First-principles data

Q: What does r2SCAN's bands fitted to HSE06's (with spin-orbit coupling) give for ZnCuYAs₂ in P3m1 (temperature: 900, bands: hse06, carriers: electrons, doping: 19)?
A: The bandgap of the input band structure (HSE06 with SOC) is 0.38 eV.

Task: estimate the r2SCAN result for Ru₄MgSc₃ in Im-3m.
Answer: ΔEf -0.36 eV per atom

Q: What does r2SCAN+rVV10 give for ScTe₃ (010) in Cmcm?
A: The work function is 4.80 eV.

Task: estimate the r2SCAN+rVV10 result for LaTe₂S in Cmcm.
Answer: calculated energy band gap 0.00 eV

Q: What does PBEsol give for Ru₄NdLa₄As₂P₂O₆ in I4/mmm?
A: The 300 K nanowire resistivity for a square cross section 8 nm on a side is 39.0 μΩ-cm.

Q: What does r2SCAN give for MgZnS2 in P3m1?
A: The net magnetic moment μ is 0.00 Bohr magnetons per atom.

When NbCuO3 (C2/m) is measured, the volume is 13.54 Å³/atom (diffraction).
Q: What does HSE06 give for NbCuO₃ in R-3c?
A: The average volume per atom is 11.0 Å³/atom.

Q: What does G0W0@r2SCAN, with spin-orbit coupling where it matters, averaged at 300 K, over all directions give for AlHg₂AgTe₄ in I-42m (start: r²SCAN, carriers: electrons)?
A: The mean G₀W₀ electron effective mass is 0.07 m_0.

Q: What does r2SCAN give for InNiSr₄ in P-1 (wavelength: 633, thickness: 10)?
A: The minimum plasma energy over polarizations is 0.95 eV, the ωp,mid/ωp,max (principal values) is 0.88, the optical reflectivity at a wavelength of 633 nm is 54 %, the −ε′/ε″ (633 nm) is 0.28, the L* colour parameter is 78 and the a* (CIE 1976 L*a*b*) is 0.00.

Task: estimate the PBEsol result for CaGe2 in I41/amd.
Answer: ΔEf -0.44 eV per atom

Q: What does r2SCAN+U give for V₂SiO₅ in Fddd (remark: without scattering by spins)?
A: The lattice thermal conductivity along the a axis at 300 K from the Boltzmann transport equation with r2SCAN+U is 16.96 W m⁻¹ K⁻¹, the b-axis κL at 300 K from the phonon BTE with r2SCAN+U is 15.78 W m⁻¹ K⁻¹, the r²SCAN+U Boltzmann transport lattice thermal conductivity κ_lat along [001] at 300 K is 6.87 W m⁻¹ K⁻¹, the largest eigenvalue of κ_lat (r2SCAN+U, phonon BTE, T = 300 K) is 16.96 W m⁻¹ K⁻¹ and the r2SCAN+U BTE mean phonon thermal conductivity at 300 K neglecting phonon-isotope scattering is 13.22 W m⁻¹ K⁻¹.

Task: estimate the r2SCAN result for the (0001) surface of CoBO3 in P-31c (no spin) (remark: may be polar).
Answer: E_surf 1.94 J m-2

Q: What does Boltzmann equation in r2SCAN give for LiScTi2O6 in R3 (temperature: 300)?
A: The mean phonon thermal conductivity at 300 K calculated with the r2SCAN functional is 5.5 W m⁻¹ K⁻¹, the lattice thermal conductivity along the least conductive direction at 300 K (BTE, r2SCAN) is 4.93 W m⁻¹ K⁻¹, the max/min LTC anisotropy at 300 K (DFT-r2SCAN + BTE) is 1.18, the r2SCAN Boltzmann-equation mean phonon linewidth relative to frequency at 300 K is 2.92 % and the relative coherence contribution to the lattice thermal conductivity at 300 K (BTE, r2SCAN) is 10.76 %.

Task: estimate the r2SCAN+U result for Mg₂LiO₂F in P-3m1.
Answer: average volume per atom 9.9 Å³/atom

Q: What does r2SCAN give for LaCsSiO₄ in Pnma?
A: The net magnetic moment μ is 0.00 Bohr magnetons per atom.

Task: estimate the r2SCAN result for molybdenum trioxide (MoO₃) in R-3c.
Answer: net magnetic moment μ 0.00 Bohr magnetons per atom

Q: What does r2SCAN give for HgAs2 in P41212?
A: The average volume per atom is 27.4 Å³/atom.

Q: What does r2SCAN+U give for W₃Zn₂O₈ in P6₃mc?
A: The net magnetic moment μ is 0.00 Bohr magnetons per atom.

Q: What does a switching path (energies and Berry phases in r2SCAN) give for SnTi₆Pb₂Sr₃O₁₈ in Cm?
A: The ideal switching field is 6.4 MV/cm.

Task: estimate the r2SCAN+rVV10 result for RuTeSe in P213.
Answer: net magnetic moment μ 0.00 Bohr magnetons per atom

Q: What does HSE06+D3 give for Bi₂PbTe₂Se₂ in Pnma?
A: The calculated energy band gap is 0.86 eV.

Q: What does r2SCAN give for Ni₃ThDyP₃O in P4/nmm?
A: The ΔEf is -1.63 eV per atom.

Task: estimate the r2SCAN result for SnLaNa in F-43m.
Answer: bulk modulus B0 34 GPa

Q: What does r2SCAN+rVV10 give for MnY₂Te₇ in Cmcm?
A: The average volume per atom is 30.4 Å³/atom.

Q: What does linear response in r2SCAN give for Sc2ZrBC3 in P4/mmm (spin-orbit: if heavy)?
A: The r2SCAN electron-phonon coupling constant λ including any spin-orbit correction is 0.27.

In experiments on TiO2 (Pbca), the band gap is 3.2 eV (brookite).
Task: estimate the HSE06 result for brookite titanium dioxide in Pbca.
Answer: calculated energy band gap 3.87 eV

Q: What does HSE06 give for TaTiO₄ in P-42₁m?
A: The net magnetic moment μ is 0.00 Bohr magnetons per atom.

Task: estimate the r2SCAN+rVV10 result for CaNa₂Te in I4/mmm.
Answer: modulus of rigidity 10 GPa and Young's modulus (Y) 25 GPa

Q: What does HSE06 give for NaAgIn2Se4 in R-3m?
A: The calculated energy band gap is 0.79 eV.

Task: estimate the r2SCAN result for RhFe₃YAs₁₂ in R-3.
Answer: average volume per atom 17.0 Å³/atom

Task: estimate the r2SCAN result for BiRhSm in Pnma.
Answer: ΔEf -0.83 eV per atom

Q: What does HSE06+D3 give for ScSmS₃ in Pnma?
A: The ΔEf is -2.34 eV per atom.